Simulation summary

formula  symmetry  system  method  calculated lowest direct band-gap energy E$_{dir}$ [eV]  experiment
CaO$_{3}$Ti  P4mm, no. 99  -  PBE0  5.142  CaO3Ti (orthorhombic perovskite, Pnma): smallest direct gap 3.5 eV (Gamma-Gamma, approximate)
ordered In$_{0.4}$Ga$_{0.6}$As  R3m, no. 160  keeping the In$_{2}$Ga$_{3}$P$_{5}$ lattice  r2SCAN0  2.076  In0.4Ga0.6As (alloy, F-43m): band gap 0.9 eV (polycrystal, direct, n-type, extrapolated to 0 K, optical absorption)
BO$_{3}$Y  Pnma, no. 62  external pressure of 3 GPa  HSE  6.655  -
Al$_{6}$As$_{3}$PSb$_{2}$  P3m1, no. 156  external pressure of 6 GPa  r²SCAN  0.996  -
AlInO$_{6}$Sc$_{2}$  R3, no. 146  -  DFT-LDA  3.731  -
AlBIn$_{2}$N$_{4}$  I$\bar{4}$, no. 82  (001) plane strained biaxially by +1%  HSE  2.531  -
SiGe5N8  Pm  -2.4% biaxial strain in the (001) plane  GGA-PBEsol  2.521  -
ZnCdSe2  P3m1  +1.2% biaxial strain in the (0001) plane  r²SCAN  1.168  unstrained ZnCdSe2 (alloy, F-43m): band gap 2.1 eV (experimental value quoted from Adachi's 2009 compilation)
indium gallium aluminum nitride In$_{2}$GaAlN$_{4}$  P3m1  -  WC  0.479  -
O$_{6}$Pb$_{2}$TiZr  P2$_{1}$/c, no. 14  -  HSE  2.476  -
YAl5N6  P-3m1  on the lattice of YGa5N6  r²SCAN  1.894  -
Al$_{2}$BGaP$_{4}$  Pmm2, no. 25  -  HSE  1.546  -